Calculated properties

PBEsol run on tetragonal ScZr2Ga2 in P4/mbm finished: E_f = -0.59 eV per atom
r2SCAN run on orthorhombic MgBCH in Pmn21 finished: magnetic moment = 0.00 μB/atom
r2SCAN+U run on triclinic lithium molybdate(IV) (Li2MoO3) in P-1 finished: site magnetic moment (max.) = 0.94 μ_B, magnetic polarization J = 0.00 T
r2SCAN+rVV10 run on orthorhombic silicon carbide (SiC) in Amm2 finished: calculated band gap = 0.00 eV [experiment: SiC (P63mc): band gap 3.33 eV (optical)]
phonons alone in r2SCAN, at 300 K run on tetragonal Li2BaPd2 in P4/mmm finished: electron MFP at room temperature from r²SCAN = 18.3 nm
r2SCAN run on zinc-blende magnesium selenide finished: average volume per atom = 26.3 Å³ per atom
PBEsol with the coupling to phonons run on tetragonal BaSrHg in I4mm finished: γ = 8.61 mJ/(mol K²)
r2SCAN+rVV10 run on rhombohedral KAcO2 in R-3m finished: magnetic moment = 0.00 μB/atom
r2SCAN run on rhombohedral RaPd2Ge in R-3m finished: magnetic moment = 0.00 μB/atom
r2SCAN run on rhombohedral LiSc(SO4)2 in R3 finished: ε_∞ = 2.50
r2SCAN+rVV10 run on monoclinic LiGe2O3(OH)3 in Cm finished: magnetic moment = 0.00 μB/atom
r2SCAN run on hexagonal RaBaSn2O6 in P-6m2 finished: mass density = 7.74 g cm⁻³, energy relative to competing phases = 16 meV atom⁻¹, atomization energy per atom = 5.10 eV per atom